Simulation summary

Compound, Space group, Case, Method, Remark, Result, measured
MgCu4Al, F-43m, -, r2SCAN+SOC, -, DOS within ~0.2 eV of EF 0.448 states/eV per atom, -
NiAlO3, R-3, -, PBEsol, -, DOS within ~0.2 eV of EF 0.481 states/eV per atom; degree of spin polarisation around EF 99.99 %; C11 346.6 GPa; C12 217.4 GPa; C13 152.3 GPa; C33 364.4 GPa, -
cubic CsCdCl3, Pm-3m, under biaxial strain of +1.5% in the (001) plane, r²SCAN, -, mass density 3.934 g/cm^3; mean NN distance 2.855 angstrom; minimum first-shell distance around Cl 2.604 angstrom; longest Cl bond length in the first coordination shell 2.669 angstrom; ε⊥ (normal to the (001) plane) -0.975 %, "unstrained CsCdCl3 (P63/mmc): density = 3.96 g/cm³ (single crystal, measured density)"
LaRuC2, Cmcm, -, PBEsol, -, Debye temperature from elastic constants 454.5 K, -
9R-BaRuO3, R-3m, uniaxial [11-20] strain of -1.2%, HSE06, -, calculated bandgap energy 0.0 eV, -
Mg3Sc2Ru, P4/mmm, -, PBEsol, -, min. optical phonon freq. at Γ (imag. as negative) 97.15 cm-1; e-ph resistivity at 300 K (I ∥ ab) 10.08 μΩ·cm; ρph(300 K) along c 8.910 μΩ·cm; electron-phonon mass enhancement parameter λ 0.222; mean free path le of conduction electrons at 300 K 15.96 nm, -
BeAg2SnSe4, I-4, -, evGW0@r2SCAN, -, calculated bandgap energy 1.4 eV, -
MgZr2Rh, P4mm, -, MS-B86bl, -, V/N 20 Å³/atom, -
Ti2NiAg, Fm-3m, -, LDA, -, V/N 14 Å³/atom, -
Ti2BTe, R-3m, -, PBEsol, -, "C13 82.33 GPa; C33 230.1 GPa; C44 93.51 GPa; Drude ħω_p (rms average over x, y and z) 3.848 eV; in-plane Drude plasma frequency 4.479 eV; c-axis Drude plasma frequency 2.074 eV", -
ordered Cs0.5K0.5CdAs0.75P0.25, Cm, -, r2SCAN+D3(BJ)-ATM, -, calculated bandgap energy 0.4 eV, -
ordered Ag2Sn0.5Ge0.5, P1, -, HSE06, -, V/N 19 Å³/atom, -
MgSrPdAg, R3m, -, TM, -, DOS within ~0.2 eV of EF 0.391 states/eV per atom; mean Fermi speed 7.586 10⁵ m/s, -
Ruddlesden-Popper Ba2PbO4, -, -, LDA, -, calculated bandgap energy 1.6 eV, "band gap = 1.45 eV (powder, diffuse reflectance)"
HfNbCr4, F-43m, under biaxial strain of +3% in the (110) plane, LDA, -, calculated bandgap energy 0.0 eV, -
V4TiO8, C2/m, -, MACE-MPA-0 (machine-learned potential), not the ground state; without LO-TO splitting, highest optical phonon frequency at Γ 623 cm-1, -